First-principles data

| Compound | Space group | System | Functional | Result | experiment |
|---|---|---|---|---|---|
| Cs2NaFeI6 | #164 | - | DFT (LDA) | net magnetization 0.44 μB per atom | - |
| Cu2PbGeS2Se2 | C2 | - | DFT-HSE06 | ρ 5.703 g/cc; mean nearest-neighbor separation 2.367 angstrom; unit-cell parameter a 11.18 angstrom; b-axis lattice constant 6.220 angstrom; cell length c 6.227 angstrom; cell angle beta (conventional cell) 122.2 ° | - |
| ordered VTiS2.5Se1.5 | #6 | - | r2SCAN+D3(BJ) | D(E) averaged from about 0.4 eV below to about 0.4 eV above E_F 0.384 states/eV per atom; spin polarization P close to the Fermi level 64.27 %; maximum local spin moment 1.236 Bohr magnetons | - |
| HfNb3Pt4Si4 | #6 | - | DFT-r2SCAN | average nearest-neighbor distance at the 13-coordinate Hf site 2.928 angstrom | - |
| Ir2Pb5 | C2/c | on the lattice of Ir2In5 | DFT-r2SCAN | D(E) averaged from about 0.4 eV below to about 0.4 eV above E_F 0.500 states/eV per atom | - |
| CCl2F3I | Cmce | - | rVV10 | calculated minimum direct band gap 1.807 eV | - |
| SrNiF6 | #148 | - | DFT-HSE06 | V/N 14.4 A^3/atom | SrNiF6 (R-3m): volume = 12.02 Å³/atom (diffraction) |
| ordered GeS0.4Se0.4Te0.2 | #12 | - | DFT-r2SCAN | unit-cell parameter a 12.62 angstrom; b-axis lattice constant 5.653 angstrom; cell length c 8.916 angstrom; ρ 5.203 g/cc; mean nearest-neighbor separation 2.550 angstrom; cell angle beta (conventional cell) 134.3 ° | - |
| Ba4Ni | #43 | ε_biax = +2% in the (001) plane | WC | D(E) averaged from about 0.2 eV below to about 0.2 eV above E_F 0.735 states/eV per atom | - |
| cubic Cu3N | - | +3.6% shear deformation between [001] and [110] | DFT-HSE06 | calculated band gap 0.86 eV | unstrained Cu3N (anti-ReO3, Pm-3m): optical gap = 1.92 eV (UV-vis absorption) |
| ordered ScAs0.5Sb0.5 | #227 | - | DFT (LDA) | calculated band gap 0.00 eV | - |
| Ga3AlNAs3 | #156 | - | DFT-PBEsol | D(E) averaged from about 0.2 eV below to about 0.2 eV above E_F 0.080 states/eV per atom; Voigt–Reuss–Hill shear modulus 32.65 GPa; VRH Young's modulus 86.07 GPa; elastic tensor component C11 114.6 GPa; elastic tensor component C12 67.79 GPa; elastic tensor component C13 43.81 GPa | - |